Computed values

| crystal | space group | system | functional | remark | result | experiment |
|---|---|---|---|---|---|---|
| low cristobalite (SiO2) | - | ε_[001] = -1.5%, uniaxial | PBE | - | lowest zone-centre optic mode frequency (negative when imaginary) 55.69 cm^-1 | - |
| Sb2SSeI2 | Pmn21 | sheared by +3.6% between the [100] and [001] axes | SevenNet-0+D3(BJ) (machine-learned potential) | - | elastic strain energy 1.430 meV/atom; shear stress σ_s 0.422 GPa | - |
| Al2TeSe | P63mc | - | vdW-DF-C09 | - | volume 28.0 Å^3/atom | - |
| Al4PAs3 | P-4m2 | - | r2SCAN | without LO-TO splitting | highest phonon wavenumber at q = 0 (without LO–TO splitting) 438 cm^-1 | - |
| CoNiZnSn | P4mm | biaxial ε_∥ = -1.2%, (001) plane | PBE | - | lattice parameter a 3.069 angstrom; unit cell dimension c 5.840 angstrom; theoretical density 9.107 g/cm^3; ⟨d_NN⟩ 2.592 angstrom; shortest Zn–X distance (X in the first shell) 2.574 angstrom; longest center-to-vertex distance in the Zn coordination polyhedron 3.069 angstrom | - |
| Mo2SSe3 | P3m1 | biaxial ε_∥ = +1%, (0001) plane | LDA | - | volume 19.1 Å^3/atom | - |
| VGe2As | - | sheet | PBE | - | D(E) averaged from about 0.2 eV below to about 0.2 eV above E_F 0.440 states/eV per atom | - |
| pyrochlore Cd2Os2O7 | - | - | PET-OMAD-S (machine-learned potential) | - | volume 11.9 Å^3/atom | - |
| TiSiC2 | P3m1 | - | PBE | - | volume 11.9 Å^3/atom | - |
| HfSeTe | - | sheet | r2SCAN | - | ionization potential (IP) 5.04 eV | - |
| Co2Ag3Cu11 | P3m1 | - | MACE-MPA-0 (machine-learned potential) | - | C44 35.53 GPa | - |
| Zr4Al3C6 | P63/mmc | under uniaxial strain of +3% in the [0001] direction, other dimensions fixed | r2SCAN | - | D(E) averaged from about 0.4 eV below to about 0.4 eV above E_F 0.091 states/eV per atom; elastic strain energy 12.81 meV/atom; uniaxial tensile stress (negative in compression) 10.83 GPa | - |
| LuLaRu6Si4 | P6/mmm | biaxial ε_∥ = -3%, (0001) plane | PBE | - | D(E) averaged from about 0.4 eV below to about 0.4 eV above E_F 0.842 states/eV per atom | - |
| Se | Pbam | - | PBE+D2 | - | volume 22.3 Å^3/atom | Se (P21/c): volume 28.47 Å³/atom (173 K, diffraction) |
| Mo2Se3Te | P3m1 | -3% biaxial strain in the (0001) plane | GW (G₀W₀@PBE) | doubtful | calculated energy gap 0.99 eV | Mo2Se3Te (alloy, P63/mmc): optical gap 1.42 eV (1 layer, photoluminescence peak) |
| GaBNP | P-6m2 | biaxial ε_∥ = -1.2%, (0001) plane | HSE06@PBE | - | calculated direct band gap 0.804 eV | - |
| SrMn2As2 | P-3m1 | under biaxial strain of +1.6% in the (0001) plane, other dimensions fixed | PBE | - | ⟨d_NN⟩ 2.597 angstrom; shortest Sr–X distance (X in the first shell) 3.190 angstrom; longest center-to-vertex distance in the Sr coordination polyhedron 3.190 angstrom | - |
| Li2MnCl4 | Fmmm | biaxial ε_∥ = +3%, (001) plane | PBE | - | maximum local spin moment 4.398 μ_B; elastic strain energy 5.109 meV/atom; half-trace of the in-plane stress tensor (compression negative) 1.360 GPa | - |
| cubic VN | - | fixed TiN cell | revPBE | - | maximum local spin moment 0.000 μ_B; ν_H 0.256; polycrystalline longitudinal elastic wave velocity v_l 7.929 km/s; transverse elastic wave velocity in the polycrystal 4.543 km/s; Debye temperature from elastic wave velocities 704.4 K | VN (Fm-3m): Poisson's ratio 0.256 (film, VRH average of measured elastic constants); unstrained VN (Fm-3m): Debye temperature 420 K (calorimetric) |
| MgGa2O4 | R3m | - | PBE | doubtful: it includes the strain energy of another functional's geometry | E_form -2.08 eV atom⁻¹ | - |
| NiCuAl4 | P4/mmm | - | PBEsol | - | E_form -0.23 eV atom⁻¹ | - |
| Pb2Ru2O5 | P4/mmm | - | SCAN | - | D(E) averaged from about 0.2 eV below to about 0.2 eV above E_F 0.670 states/eV per atom | - |
| wurtzite CdSe | P63mc | - | HSE06@PBE | - | calculated energy gap 1.46 eV | band gap 1.8 eV (295 K) |
| ZrN | Fm-3m | on the lattice of TiN | MACE-MPA-0 (machine-learned potential) | without LO-TO splitting | highest phonon wavenumber at q = 0 (without LO–TO splitting) 621 cm^-1 | - |
| cuprostibite (Cu2Sb) | - | - | rVV10 | - | D(E) averaged from about 0.4 eV below to about 0.4 eV above E_F 0.338 states/eV per atom | - |
| HfTi3O8 | P2/m | biaxial ε_∥ = +1.2%, (001) plane | RPBE | - | calculated energy gap 1.90 eV | - |
| EuAuAs2 | Cmce | - | PBE+U | - | volume 23.1 Å^3/atom | - |
| Sr4Ni6WO16 | Fmm2 | - | PBE+U | - | lattice parameter a 13.85 angstrom; unit-cell parameter b 13.87 angstrom; unit cell dimension c 9.828 angstrom | - |
| Sn4S7Se | Cm | under uniaxial strain of +2% in the [001] direction, other dimensions fixed | LDA | - | m_h* (harmonic average over directions) 0.368 m₀; elastic strain energy 3.602 meV/atom; uniaxial tensile stress (negative in compression) 2.585 GPa | - |
| TiAl | P4/nmm | - | PBEsol | - | theoretical density 3.867 g/cm^3; ⟨d_NN⟩ 2.752 angstrom; lattice parameter a 2.927 angstrom; unit cell dimension c 7.501 angstrom; mean distance between the aluminum site and the 9 closest atoms 2.787 angstrom | TiAl (P4/mmm): density 3.9 g/cm³ |
| PdNi3 | Pmmm | - | SevenNet-0 (machine-learned potential) | - | lowest zone-centre optic mode frequency (negative when imaginary) 100.3 cm^-1 | - |
| SbGaSe2Te | Cm | - | r2SCAN | doubtful: it includes the strain energy of another functional's geometry | E_form -0.29 eV atom⁻¹ | - |